DFT results

When Bi4AsO4Br (space group C2/m, no. 12) (under 0.5 GPa) is calculated with PBE, the longest Bi bond length in the first coordination shell is 2.434 Å and the volumetric strain is -1.143 %.
We ran PBEsol on CoNi2Cu (space group C2/m, no. 12) ((001) plane strained biaxially by -2%) and found that its longest Ni bond length in the first coordination shell is 2.534 Å and its perpendicular strain ε⊥ along the (001) normal is 2.045 %.
When BiSb3Se3Te3 (space group R3m, no. 160) is calculated with vdW-DF-cx (remark: doubtful: the gap is so narrow that the bands may be crossed or inverted), the calculated bandgap energy is 0.1 eV.
When WFe (space group Cmmm, no. 65) (uniaxial ε_[001] = +2%, ε⊥ = 0) is calculated with PBEsol, the net spin moment is 0.0 μB/atom.
We ran MACE-MPA-0 (machine-learned potential) on Zr2WC3 (space group I4/mmm, no. 139) and found that its lowest Γ-point phonon frequency excluding acoustic modes (imaginary reported as negative) is 97.67 cm^-1.
When tetragonal WO3 (space group P4/ncc) (at 4 GPa) is calculated with PBEsol, the mean atomic volume is 13 A^3/atom. In the lab, WO3 (P4/ncc) at ambient pressure shows a volume of 13.74 Å³/atom (diffraction).
We ran PET-MAD-S 1.6 (machine-learned potential) on MoAs (space group P63/mmc, no. 194) and found that its mean atomic volume is 16 A^3/atom.
We ran r2SCAN on CSn2N4 (space group Pm, no. 6) (remark: doubtful: it includes the strain energy of another functional's geometry) and found that its E_form is 0.7 eV per atom.
When TaSnTe4 (space group P2/m, no. 10) is calculated with PBE (remark: doubtful: it includes the strain energy of another functional's geometry), the E_form is -0.2 eV per atom.
We ran MACE-MPA-0 (machine-learned potential) on Ga6PAs5 (space group P3m1, no. 156) and found that its bulk modulus B is 70 GPa.
When Ge7Si (space group P3m1, no. 156) is calculated with GFN1-xTB (tight binding), the mean atomic volume is 24 A^3/atom.
When CuGaSe2 (space group Cm) is calculated with PET-OMAD-S (machine-learned potential), the energy relative to the I-42d ordering is 62.49 meV per atom.
We ran PBE on Cs2CuInBr6 (space group I4/mmm) and found that its lattice parameter a is 8.098 Å, its unit-cell edge length c is 10.65 Å, its density ρ is 4.390 g/cm3, its mean NN distance is 2.827 Å, its shortest Cu–neighbor distance in the first coordination shell is 2.353 Å and its longest Cu bond length in the first coordination shell is 2.353 Å.
When PbGeO4 (space group Cmmm) is calculated with PBE, the density ρ is 7.821 g/cm3, the mean NN distance is 1.972 Å, the lattice parameter a is 6.707 Å, the lattice parameter b is 6.851 Å, the unit-cell edge length c is 3.178 Å and the mean bond length between the Pb site and its 6 nearest neighbours is 2.178 Å.
When an atomically thin sheet of WMo2S6 is calculated with LDA, the E_vac − E_CBM is 4.4 eV.
We ran PBE on Mg3P2 (space group Pn-3m, no. 224) and found that its E_form is -0.5 eV per atom. Experimentally, Mg3P2 (cubic, Ia-3) has a formation enthalpy of -466 kJ/mol, or -0.966 eV/atom.
When HfSeS (space group P-3m1, no. 164) ((0001) plane strained biaxially by +1.5%) is calculated with PBEsol0, the calculated Eg^dir is 2.466 eV.
We ran MACE-MPA-0 (machine-learned potential) on Sr2ScNbO6 (space group P4/mmm, no. 123) (remark: without LO-TO splitting) and found that its highest Γ-point phonon frequency is 759 cm^-1.
When Pb2SSe (space group P4/mmm, no. 123) (uniaxial ε_[001] = +2%, ε⊥ = 0) is calculated with MACE-MPA-0 (machine-learned potential), the energy relative to the unstrained structure is 3.486 meV per atom and the σ (uniaxial, tension positive) is 1.853 GPa.
We ran r²SCAN+D3(BJ) on CaH2 (space group P42/nmc, no. 137) (under 16 GPa) (remark: doubtful: it includes the strain energy of another functional's geometry) and found that its relative enthalpy ΔH vs. the P42/mnm polymorph is -259.4 meV per atom.
We ran PBEsol on AlGaO3 (space group R3c, no. 161) and found that its mean atomic volume is 9 A^3/atom.
When Rb3CrBr6 (space group I4/mmm) (at 4 GPa) is calculated with MACE-MPA-0 (machine-learned potential), the mean atomic volume is 35 A^3/atom.
When NaBaZrBiO6 (space group F-43m, no. 216) is calculated with AM05, the calculated bandgap energy is 1.4 eV.
When TiAl3N4 (space group Pm-3m, no. 221) is calculated with PBE, the mean atomic volume is 9 A^3/atom.